First-principles data

According to PBE+D3(BJ), lithium gold phosphide (Li<sub>2</sub>AuP) (Cmcm, #63) (remark: doubtful: the cell is unstable against strain in DFT) has a B<sub>0</sub> of 48 GPa.
According to r²SCAN+D3(BJ), Ge<sub>7</sub>Si (Amm2, #38) has a formation energy of 0.0 eV per atom.
As measured, unstrained CsSnI3 (Pnma) has a volume of 43.59 Å³/atom (300 K, diffraction). According to DFT (PBE), cubic CsSnI3 (Pm-3m) (-2.4% biaxial strain in the (111) plane) has a mean atomic volume of 49 Å³ per atom.
At the PET-OMat-S (machine-learned potential) level, cadmium zinc oxide (CdZnO<sub>2</sub>) (P3m1, #156) (under biaxial strain of +0.75% in the (0001) plane) shows a mean atomic volume of 15 Å³ per atom.
At the DFT (PBE) level, rhombohedral Ti2CoMgO6 (R3) (at the lattice parameters of MgMnTi2O6) (remark: doubtful) shows a maximum site-projected spin moment of 2.547 Bohr magnetons.
According to PET-MAD-S 1.6 (machine-learned potential), zirconium titanium niobium nitride (ZrTi<sub>2</sub>Nb<sub>2</sub>N<sub>5</sub>) (R3m, #160) has a shear modulus (VRH average) of 102.4 GPa, an E<sub>VRH</sub> of 268.8 GPa, an elastic constant C<sub>11</sub> of 356.4 GPa, an elastic constant C<sub>12</sub> of 124.9 GPa, an elastic constant C<sub>13</sub> of 222.0 GPa and an elastic constant C<sub>33</sub> of 323.5 GPa.
According to DFT (PBE), cadmium mercury zinc sulfide (CdHgZn<sub>2</sub>S<sub>4</sub>) (P3m1, #156) has a calculated energy gap of 0.8 eV.
At the DFT (PBE) level, a 2D sheet of magnesium calcium chloride (MgCaCl<sub>4</sub>) shows an E<sub>vac</sub> − E<sub>VBM</sub> of 8.2 eV.
According to DFT (PBE), hafnium titanium nitride (HfTi<sub>2</sub>N<sub>3</sub>) (I4/mmm, #139) has a c-axis resistivity scaling figure of merit (ρ<sub>0λ</sub>) of 22.54 10⁻¹⁶ Ω m².
According to DFT (PBE), Sc3In2AlN6 (C2/m) (remark: doubtful) has a direction-averaged hole mass m<sub>h</sub> (harmonic mean) of 0.668 m0.
At the DFT (r2SCAN) level, Hf<sub>2</sub>CuAl intermetallic (P3m1, #156) (cell parameters taken from Ti<sub>2</sub>CuAl) shows a calculated energy gap of 0.0 eV.
At the DFT (LDA) level, ruthenium cobalt nickel silicide (RuCoNi<sub>2</sub>Si<sub>8</sub>) (P4mm, #99) (-4.5% (100) biaxial strain, out-of-plane dimension fixed) shows a density of states within about 0.4 eV of the Fermi energy of 0.257 states/eV per atom.